We ran TM on MnAu₂Al [Pmmm, No. 47] (with the lattice vectors of MnAu₂Ga) and found that its magnetic moment is 0.00 μB per atom. As measured, unstrained MnAu2Al (Fm-3m) has a saturation moment per atom of 0.775 μB.
When manganese aluminum boride MAB phase [Cmmm, No. 65] (-2% strain applied along the [001] axis) is calculated with HSE06, the magnetic moment is 0.20 μB per atom.
We ran EV93 on CoTiVO₄ [Cm, No. 8] and found that its magnetic moment is 0.00 μB per atom.
We ran r²SCAN on FeIr₃Ga₂ [P4/mmm, No. 123] (+1% (110) biaxial strain) and found that its magnetic moment is 0.73 μB per atom.
We ran mBEEF on Heusler FeCo2Ge [Fm-3m] (+1% biaxial strain in the (001) plane) and found that its magnetic moment is 1.50 μB per atom. As measured, unstrained FeCo2Ge (Fm-3m) has a saturation moment per atom of 1.525 μB (polycrystal, magnetometry).
When NiCu [P3m1, No. 156] (at 8 gigapascals) is calculated with rSCAN, the magnetic moment is 0.27 μB per atom.
When L10 MnPd [P4/mmm] is calculated with r²SCAN, the magnetic moment is 0.00 μB per atom.
When MnPt3 [P63/mmc] is calculated with AM05, the magnetic moment is 1.06 μB per atom. Experiment gives MnPt3 (Pm-3m) a net moment of 1.01 μB/atom (give or take 0.08, on a bulk sample).
When Mn2CoInN [P4/mmm] (-2% biaxial strain in the (001) plane) is calculated with GGA-PBEsol, the magnetic moment is 0.65 μB per atom.
When Fe3Zn [Fm-3m] is calculated with PBEsol+SOC, the magnetic moment is 1.71 μB per atom.
We ran optB88-vdW+SOC on B20 CrGe [P213] (spins parallel) and found that its magnetic moment is 0.36 μB per atom.
We ran HSE06+D3(BJ) on HfVPb3S10 [P3m1] and found that its magnetic moment is 0.07 μB per atom.